amorphous-phase InGaZnO4, Ga atom (neighbours O at 1.83, 1.84 and 1.92 Å; H at 1.62 Å; nearest metal In at 3.08 Å; 1.62 Å from the defect) at an O vacancy holding two H (charge +2; as one H on metal and a hydroxyl; the missing O was bonded to 2 In and 1 Ga; nearest metals Ga at 1.8 Å, In at 2.1 Å, In at 3.0 Å, Ga at 3.7 Å and Ga at 3.7 Å)
functional: LAK on r²SCAN geometries
remark: such values missed their lab check; a learned potential made the glass; the sign means little, as η is near 1
C_Q(⁷¹Ga): -16.2 MHz
asymmetry parameter of the nuclear quadrupole interaction: 0.98

a-SiO2 with a surface OH coverage of 4.1 per nm², reaction [C2H3O2]* + WF6 → F* + [C2H3O2]WF5 at a full inhibitor layer of acetic acid (bound by AcOH + OH* → C2H3O2* + H2O; 3.4 per nm²), 1.45 nm² periodic slab, gas held at 10 Pa
functional: transition-state theory on optB88-vdW//r²SCAN+rVV10
remark: not checked against measurements; one patch of a glass that a learned potential made; the slab has a lower form; with estimated vibrations
Arrhenius desorption energy E_des of the gaseous product, T = 400 °C: 1.23 eV
log10 k in s⁻¹ for the product desorption step at 400 °C: 10.8

RuAl(100) slab with one P atom substituted at the Ru site 4.3 Å below its Al-terminated surface
functional: rev-vdW-DF2
h_P above the clean-surface top atomic plane: -4.63 Å
displacement Δr of P from its nominal lattice site: 0.33 Å
d_min(P–Ru): 2.50 Å
d_min(P–Al): 2.57 Å
QTAIM charge of P: -1.13 e
greatest distance moved by a host atom: 0.17 Å

a 4-layer stack of WSe2 in AbA BcB CaC BcB stacking, sites lettered from the bottom, anions in capitals
functional: rev-vdW-DF2 with spin-orbit coupling
remark: not checked against measurements
VBM at Γ relative to the vacuum level above: -5.025 eV
proportion of the valence-band-edge state localised in layer 1 from the bottom: 5 %
proportion of the valence-band-edge state localised in layer 2 from the bottom: 33 %
proportion of the valence-band-edge state localised in layer 3 from the bottom: 49 %
proportion of the valence-band-edge state localised in layer 4 from the bottom: 13 %
energy of the conduction band bottom at 0.56 of the Γ-to-K line with the top-side vacuum level set to zero: -4.088 eV

an adlayer of IrCp on Al/Ir-terminated IrAl(110), 1.79 nm² cell
functional: rev-vdW-DF2
Φ at 0.6 adsorbates per nm²: 4.62 eV
average Bader charge per adsorbate at a coverage of 0.6 nm⁻²: -0.75 e
Φ at 1.1 adsorbates per nm²: 4.03 eV
average Bader charge per adsorbate at a coverage of 1.1 nm⁻²: -0.14 e
Φ at 1.7 adsorbates per nm²: 3.78 eV
average Bader charge per adsorbate at a coverage of 1.7 nm⁻²: -0.19 e

SrSn (space group Cmcm, No. 63), r²SCAN geometry, c < a < b setting
functional: LAK + Boltzmann transport with a constant mean free path
remark: the same calculation in r2SCAN missed its lab check; the mean Hall coefficient's sign depends on the scattering that is assumed; so anisotropic that a polycrystal's value can lie far from the mean
ordinary Hall coefficient for B ∥ a and ωcτ ≪ 1 at 295 K (RH < 0 for electrons): -20.0 ×10⁻¹⁰ m³/C
ordinary Hall coefficient R0 at 295 K in a weak field parallel to b (negative for electron-like carriers): 13.2 ×10⁻¹⁰ m³/C
295 K low-field ordinary Hall coefficient (B along c, electrons negative, holes positive): -7.87 ×10⁻¹⁰ m³/C
direction-averaged initial slope dρ_H/dB of the ordinary Hall resistivity at 295 K (negative if electron-like): -4.91 ×10⁻¹⁰ m³/C

copper (Cu) (space group Fm-3m, No. 225), decohesion at a (111) layer of selenium atoms substituting for copper, Se coverage 4.52 atoms nm⁻² or 1 per 4 primitive 1×1 cells, no net cell charge, cleavage through a 2.06 Å interlayer gap
functional: r²SCAN+rVV10 on r²SCAN geometries
remark: not checked against measurements
relaxed cleavage energy (sum over both faces): 2.31 J/m²

Y3Pd2 (space group R-3, No. 148), crystal structure from r2SCAN
functional: PBEsol
remark: a lower, magnetic state may exist
areal ballistic conductance for transport normal to the (0001) plane: 0.314 ×10¹⁵ S/m²
areal ballistic conductance for transport normal to the (10-10) plane: 0.261 ×10¹⁵ S/m²
areal ballistic conductance for transport normal to the (11-20) plane: 0.260 ×10¹⁵ S/m²
areal ballistic conductance for transport normal to the (10-11) plane: 0.277 ×10¹⁵ S/m²

fully H-covered Si(111) (one terminal H per top Si), O atom (in H2O4Ru; bonded to H and Ru, and to Si of the surface; one of 2 alike) of reacted RuO4 (split into Ru (on Si), 2 × OH (with H from the slab, on Si) and 2 × O (on Si)), adsorbed at an areal density of 0.87/nm²
functional: HSE06 ΔSCF on r²SCAN+rVV10 geometries
remark: its lab check passed, but had no case like this; other products may be lower
oxygen 1s ionisation energy referred to the adsorbate-free surface's vacuum level after calibration against a single measured line: 537.40 eV

Hf(OMe)4 adsorbed on bare Ru(0001), molecular adsorption, coverage 0.99 nm⁻²
functional: r²SCAN+rVV10
deformation energy of the surface: 0.25 eV
deformation energy of the adsorbate: 2.72 eV
interaction term of the adsorption energy, with adsorbate and surface in their deformed geometries: -5.87 eV
non-local dispersion part of the adsorption energy: -1.03 eV

Ag monomer on bare InP(110), unreacted on the surface
functional: r²SCAN+rVV10
remark: this method missed its lab check
binding energy relative to the free atom (positive = bound): 1.96 eV

a-In-Zn-O (cation ratio In:Zn = 1:3), O atom (bonded to 2 In and 2 Zn; 2.84 Å from the defect) at an O vacancy holding one H (charge +1; as H on metal; the missing O was bonded to 4 Zn; nearest metals Zn at 1.7 Å, Zn at 2.0 Å, Zn at 2.4 Å, Zn at 2.6 Å and Zn at 3.4 Å)
functional: r2SCAN
remark: not checked against measurements; a learned potential made the glass; includes a lasting rearrangement of the glass; without the cell's charged background, about 0.2 eV higher per unit of positive charge; with the core hole its sign may differ
initial-state O 1s core-level shift (CLS) from the mean O binding energy in the defect-free film: -0.05 eV
initial-state contribution to the O 1s binding energy shift, referenced to the same atom with no defect present: 0.16 eV

cobalt (Co) (space group P6_3/mmc, No. 194), (11-24) surface, miscut from (0001), without reconstruction
functional: RPBE on rescaled PBEsol geometries
remark: not checked against measurements
surface energy σ: 2.31 J/m²
observed: Co (phase not stated): mean surface energy = 2.282 J/m² (high temperature, printed temperature unit doubtful)

B2 LuAu
functional: r2SCAN
lattice parameter a: 3.503 Å
observed: a = 3.495 Å (diffraction)

Pca2_1 HfO2 (010) slab in vacuum (6 cation layers), c-axis polarization, substitution of 2 Cl for one O on both sides of the slab (1 per side, cell area 26 Å²)
functional: HSE06 on r²SCAN+rVV10 geometries
remark: not checked against measurements; the k-mesh can miss a band edge
mean ionization potential (IP) of the top and bottom surfaces: 8.32 eV
EA (average of both surfaces): 3.74 eV
computed energy band gap (counting any surface states): 4.59 eV

SiCl(CH3)3 + SiH2 → CH3SiH2SiCl(CH3)CH3 (insertion, gas phase)
functional: ωB97X-D3(BJ)
length of the first reactant's silicon–carbon bond undergoing reaction: 1.86 Å
first-reactant Mayer bond order for the Si–C bond that undergoes reaction: 1.15
Si partial charge in the first reactant (Hirshfeld scheme): 0.39 e